Simulation summary

## TlMgScCl₆ (space group P312)
r2SCAN+SOC results
remark: doubtful
me*: 2.48 m_0

## Au₃TaTe₄ (space group P4̄3m)
PBEsol results
me*: 0.84 m_0

## CaAgCuSi₂ (space group I4̄m2), P = 1.5 GPa
AM05 results
cell volume per atom: 16.9 Å³ per atom

## LiNbO3-type MgSnO₃
r2SCAN results
cell volume per atom: 11.1 Å³ per atom

## MgHg₂Se₃ (space group Cm)
r2SCAN results
cell volume per atom: 28.4 Å³ per atom

## YTiNbIr₂ (space group I4̄m2)
PET-OMat-S (machine-learned potential) results
arithmetic mean of the Voigt and Reuss shear moduli: 42.30 GPa
E_Hill: 116.2 GPa
elastic modulus C11: 200.6 GPa
elastic modulus C12: 121.5 GPa
elastic modulus C13: 127.6 GPa
elastic modulus C33: 220.6 GPa

## BeZnS₂ (space group P3m1), -2% [11̄00] uniaxial strain
r2SCAN results
calculated energy band gap: 3.37 eV

## Cd5S3Te2 (space group I-4m2), -1.5% uniaxial strain along [001]
r2SCAN results
wavenumber of the lowest-lying optical phonon at the Brillouin zone centre (negative if imaginary): 28.42 cm-1

## ScNi₄Cu (space group F4̄3m)
PBEsol results
remark: without LO-TO splitting
maximum zone-center phonon frequency (no LO-TO splitting): 405 cm-1

## ordered Mg₀.₆Zn₀.₂Cd₀.₂ (space group Imm2)
PBEsol results
cell volume per atom: 20.6 Å³ per atom

## MgMoO₄ (space group C2/c)
r2SCAN+D3(BJ)-ATM results
wavenumber of the lowest-lying optical phonon at the Brillouin zone centre (negative if imaginary): -145.4 cm-1
orientationally averaged electronic relative permittivity εr,∞: 4.252
n_avg (long-wavelength limit, mean over directions): 2.062
lab value: MgMoO4 (C2/m): refractive index 1.82 (powder, at 589 nm, least principal value, grain immersion in white light)

## Mg₄Rh₄PbSi₃ (space group I4mm)
PET-MAD-S 1.6 (machine-learned potential) results
wavenumber of the lowest-lying optical phonon at the Brillouin zone centre (negative if imaginary): 74.34 cm-1

## TiCoBi (space group F-43m)
LDA results
cell volume per atom: 17.1 Å³ per atom

## wurtzite InP (space group P6₃mc), ε_biax = -4.5% in the (101̄0) plane
r2SCAN results
c-axis lattice parameter: 6.535 Å
crystallographic density Dx: 4.978 g/cc
mean nearest-neighbour distance: 2.500 Å
shortest center-to-vertex distance in the In coordination polyhedron: 2.500 Å
longest center-to-vertex distance in the In coordination polyhedron: 2.538 Å
strain along the (101̄0) plane normal: 3.583 %
lab value: InP (P63mc): a = 4.142, c = 6.801 Å (nanostructure, X-ray diffraction); unstrained InP (zincblende, F-43m): density 4810 kg/m³, or 4.81 g/cm³ (298 K)

## ordered Mg₀.₂₅Hg₀.₇₅Se₀.₂₅Te₀.₅S₀.₂₅ (space group Pm), at the lattice parameters of MgCd₃SeTe₂S
r2SCAN results
remark: without LO-TO splitting
maximum zone-center phonon frequency (no LO-TO splitting): 347 cm-1

## Ga2Al2BP5 (space group R3m)
r2SCAN results
lattice parameter along the a axis: 3.743 Å
c-axis lattice parameter: 46.25 Å
crystallographic density Dx: 3.187 g/cc
mean nearest-neighbour distance: 2.246 Å
shortest center-to-vertex distance in the P coordination polyhedron: 1.974 Å
longest center-to-vertex distance in the P coordination polyhedron: 2.358 Å